crystal, space group, system, lab value, functional, remark, result
SnZnBr6, R-3, -, -, DFT (LDA), -, calculated energy band gap 0.75 eV
Heusler Co2FeGe, Fm-3m, +1% biaxial strain parallel to (001), -, DFT-r2SCAN, -, mean atomic volume 11.7 Å^3/atom
RuAg2Br6, R-3, -, -, PBEsol+SOC, -, magnetic moment 0.20 μ_B/atom
SnSc2TeSe4, P1, -, -, DFT-PBEsol, -, ρ_calc 4.453 g/cm3; average nearest-neighbor distance 2.602 Å; lattice parameter a 5.720 Å; unit-cell parameter b 7.024 Å; c 7.114 Å; average distance from the Sc site to its 3 nearest neighbors 2.601 Å
CoFe4, C2/m, -, -, DFT-PBEsol, doubtful, average DOS within approximately ±0.2 eV of the Fermi level 0.795 states/eV per atom
Fe3CoPdMn, P3m1, at 20 GPa, -, DFT-r2SCAN, -, calculated energy band gap 0.00 eV
Al2NiIr2CrTi2, P-4m2, -, -, DFT-PBEsol, -, Voigt–Reuss–Hill shear modulus 90.07 GPa; Hill-averaged Young's modulus 236.3 GPa; single-crystal elastic constant C11 355.8 GPa; single-crystal elastic constant C12 96.39 GPa; single-crystal elastic constant C13 175.4 GPa; single-crystal elastic constant C33 279.0 GPa
Al8P5As3, Amm2, "Amm2 ordering, 38% unlike pairs", -, DFT-r2SCAN, -, calculated direct band gap 1.792 eV
ZnTeSe2, C2/m, -, -, rev-vdW-DF2, -, average DOS within approximately ±0.2 eV of the Fermi level 0.158 states/eV per atom; mean Fermi velocity ⟨vF⟩ 4.039 10⁵ m/s; Voigt–Reuss–Hill shear modulus 24.60 GPa; Hill-averaged Young's modulus 62.72 GPa; ν (Hill average) 0.275
ScNaTe2, R-3m, -, -, MS1, -, hole eff. mass (directional harmonic avg.) 0.318 mₑ
MgNi2B2, I4/mmm, -, -, DFT-r2SCAN, -, average DOS within approximately ±0.2 eV of the Fermi level 0.516 states/eV per atom; Voigt–Reuss–Hill shear modulus 93.68 GPa; Hill-averaged Young's modulus 242.2 GPa; single-crystal elastic constant C11 274.8 GPa; single-crystal elastic constant C12 163.8 GPa; single-crystal elastic constant C13 135.6 GPa
A15 CoV3, -, -1% biaxial strain parallel to (110), -, HISS, -, average DOS within approximately ±0.2 eV of the Fermi level 0.258 states/eV per atom; strain energy per atom 3.401 meV per atom; mean biaxial stress (tension positive) -4.650 GPa
Bi2CuLiO2S2, P-4m2, -, -, G0W0+BSE, -, median ħω of optical transitions 4.465 eV
TiSi2O6, C2, +3.6% shear strain between [001] and [010], -, DFT-r2SCAN, doubtful, CBM effective mass 6.66 mₑ
SiSn, I-4, -0.8% biaxial strain parallel to (001), -, M05-2X, -, calculated direct band gap 3.284 eV
Ti3Cu, Pm-3m, -, -, DFT-PBEsol, -, average DOS within approximately ±0.2 eV of the Fermi level 1.678 states/eV per atom; mean Fermi velocity ⟨vF⟩ 1.642 10⁵ m/s
MnMgSe2, P-4m2, under an applied pressure of 6 GPa, -, SevenNet-l3i5 (machine-learned potential), doubtful: it relaxed to a cell whose proportions differ from the given one's by over 8%, mean atomic volume 23.8 Å^3/atom
LaAgSeSO8, P3m1, "+2.4% biaxial strain in the (0001) plane, other dimensions held", -, HSEsol, -, calculated energy band gap 4.79 eV
LaOBr, P4/nmm, on the lattice of YOBr, "unstrained LaOBr (P4/nmm): band gap = 5.35 eV (powder, diffuse reflectance)", rev-vdW-DF2, -, calculated direct band gap 3.428 eV
Cr2CN, Ama2, -, -, DFT-r2SCAN, -, ρ_calc 6.596 g/cm3; average nearest-neighbor distance 2.022 Å; lattice parameter a 5.154 Å; unit-cell parameter b 9.372 Å; c 5.421 Å
Sn4ZnTe5, R-3m, -, -, DFT-PBEsol, -, average DOS within approximately ±0.2 eV of the Fermi level 0.156 states/eV per atom
Sn3AlAg6, Cm, in the unit cell of Ag6AlGa3, -, DFT-PBEsol, doubtful, average DOS within approximately ±0.2 eV of the Fermi level 0.304 states/eV per atom
CuSrSF, P4/nmm, under uniaxial strain of -2.4% in the [001] direction, unstrained CuSrSF (P4/nmm): band gap = 3.1 eV, M08-SO, -, calculated energy band gap 5.43 eV
SnMg2Rh2, P-3m1, -, -, PET-OMAD-S (machine-learned potential), without LO-TO splitting, highest Γ-point phonon frequency 304 cm^-1